Calculated properties

| compound | space group | system | functional | result | experiment |
|---|---|---|---|---|---|
| Hf6VSb2 | #157 | neutral interstitial C, 27 atoms per supercell | HSE06 | electronic density of states near the Fermi level (within about 0.4 eV) 0.524 states/eV per atom | - |
| CaCu11Si | #2 | neutral Cu vacancy (next to 1 Ca, 12 Cu and 1 Si), 26 atoms per supercell | LDA | electronic density of states near the Fermi level (within about 0.4 eV) 0.321 states/eV per atom | - |
| Zr2NbSe6 | - | Te substituting for Se (next to 1 Nb and 2 Zr) in a sheet, 1 in 18 | r2SCAN | electronic density of states near the Fermi level (within about 0.4 eV) 0.433 states/eV per atom | - |
| EuPt2Si2 | #69 | neutral Eu-on-Pt antisite, 30 atoms per supercell | HISS | electronic density of states near the Fermi level (within about 0.4 eV) 0.340 states/eV per atom; spin polarization near E_F 0.93 %; total spin magnetic moment of the cell 7.11 μ_B; largest local magnetic moment (spin contribution) 6.927 μ_B | - |
| L12 AuCu3 | - | Na-on-Cu substitution, 1 in every 24 substituted | r²SCAN+SOC | electronic density of states near the Fermi level (within about 0.4 eV) 0.281 states/eV per atom | - |
| Mg2ScZn | #99 | - | LDA | electronic density of states near the Fermi level (within about 0.4 eV) 0.705 states/eV per atom | - |
| Y2Ni4AlGe3 | #115 | - | LDA | electronic density of states near the Fermi level (within about 0.4 eV) 0.617 states/eV per atom | - |
| C38-type MnAlGe | - | - | optB86b-vdW | electronic density of states near the Fermi level (within about 0.4 eV) 0.523 states/eV per atom; spin polarization near E_F -17.22 %; largest local magnetic moment (spin contribution) 2.076 μ_B | ordered moment = 1.4 μB (powder, for Mn, neutron diffraction) |
| TiRhP | #157 | As-on-P substitution (next to 6 Rh and 3 Ti), 1 in every 9 substituted | PBEsol | electronic density of states near the Fermi level (within about 0.4 eV) 0.662 states/eV per atom | - |
| Ru3Ge7 | #229 | - | r2SCAN | electronic density of states near the Fermi level (within about 0.4 eV) 0.428 states/eV per atom | - |
| Ti2Co | #227 | Bi-on-Ti substitution (6-fold site), 1 in every 16 substituted | PBEsol | electronic density of states near the Fermi level (within about 0.4 eV) 1.128 states/eV per atom | - |
| Nb2CrMn | P4/mmm | - | HSE12 | electronic density of states near the Fermi level (within about 0.4 eV) 0.510 states/eV per atom | - |
| In3GaN2As2 | #38 | neutral In vacancy (site 1 of 2), 32 atoms per supercell | LDA | electronic density of states near the Fermi level (within about 0.4 eV) 0.295 states/eV per atom | - |
| tetragonal MoGe2 | - | Mn-on-Ge substitution, 25% Mn substitution | LDA | electronic density of states near the Fermi level (within about 0.4 eV) 0.663 states/eV per atom; spin polarization near E_F 30.08 %; total spin magnetic moment of the cell 2.695 μ_B; largest local magnetic moment (spin contribution) 2.513 μ_B | - |
| LaNi2SbC | #63 | - | HSE06 | electronic density of states near the Fermi level (within about 0.4 eV) 0.510 states/eV per atom | - |
| LiCd3Ti4Al4Ga4 | #42 | - | r²SCAN-L | electronic density of states near the Fermi level (within about 0.4 eV) 0.369 states/eV per atom | - |
| Ni5Al | Cmmm | Au substituting for Ni (site 2 of 3), 1 in 30 | r2SCAN | electronic density of states near the Fermi level (within about 0.4 eV) 0.827 states/eV per atom; spin polarization near E_F -53.61 %; total spin magnetic moment of the cell 12.77 μ_B; largest local magnetic moment (spin contribution) 0.535 μ_B | - |
| Pt4Pd5In4 | #2 | Pb-on-In substitution (site 2 of 2), 1 in every 8 substituted | r²SCAN+rVV10 | electronic density of states near the Fermi level (within about 0.4 eV) 0.419 states/eV per atom | - |
| CaRuO3 | Cmcm | In substituting for Ru, 1 in 6 | rVV10 | electronic density of states near the Fermi level (within about 0.4 eV) 0.700 states/eV per atom | - |
| hcp Ni | #194 | Fe substitutional, 1 in every 36 substituted | r2SCAN | electronic density of states near the Fermi level (within about 0.4 eV) 1.334 states/eV per atom; spin polarization near E_F -77.12 %; total spin magnetic moment of the cell 26.46 μ_B; largest local magnetic moment (spin contribution) 3.125 μ_B | - |
| VPd14Ga | #123 | neutral Pd vacancy (site 1 of 5), 32 atoms per supercell | PBEsol | electronic density of states near the Fermi level (within about 0.4 eV) 1.127 states/eV per atom | - |
| MgIn5Se8 | #119 | neutral Se self-interstitial, 28 atoms per supercell | PBEsol | electronic density of states near the Fermi level (within about 0.4 eV) 0.119 states/eV per atom | - |
| BaMg2AgGe | #107 | Zn-on-Ge substitution, 1 in every 5 substituted | PBEsol | electronic density of states near the Fermi level (within about 0.4 eV) 0.518 states/eV per atom | - |
| InAl2C | #194 | Ga-on-In substitution, 1 in every 8 substituted | r²SCAN+rVV10+SOC | electronic density of states near the Fermi level (within about 0.4 eV) 0.159 states/eV per atom | - |
| Ti2Pd3In | #164 | Zr-on-Ti substitution (next to 3 In, 8 Pd and 3 Ti), 1 in every 12 substituted | GAM | electronic density of states near the Fermi level (within about 0.4 eV) 1.163 states/eV per atom | - |
| CaZn4Si3 | #123 | - | PBEsol | electronic density of states near the Fermi level (within about 0.4 eV) 0.206 states/eV per atom | - |
| perovskite Ti3AlC | - | - | r2SCAN | electronic density of states near the Fermi level (within about 0.4 eV) 0.647 states/eV per atom | - |
| Sc3VRu4 | #123 | Nb-on-Sc substitution (14-fold site), 1 in every 12 substituted | r2SCAN | electronic density of states near the Fermi level (within about 0.4 eV) 0.473 states/eV per atom | - |
| HfIrIn | P-62m | neutral Ir-on-In antisite, 27-atom cell | PBEsol | electronic density of states near the Fermi level (within about 0.4 eV) 0.570 states/eV per atom | - |
| RhPtAl2 | Cmmm | neutral Rh-on-Pt antisite, 32-atom cell | SCAN+rVV10 | electronic density of states near the Fermi level (within about 0.4 eV) 0.279 states/eV per atom | - |
| BaCo2P4 | I4/mmm | Cu substituting for Co, 1 in 8 | PBEsol | electronic density of states near the Fermi level (within about 0.4 eV) 0.553 states/eV per atom | - |
| PtTe2 | P-3m1 | Sn substituting for Te, 5.56% Sn | r²SCAN+SOC | electronic density of states near the Fermi level (within about 0.4 eV) 0.339 states/eV per atom | - |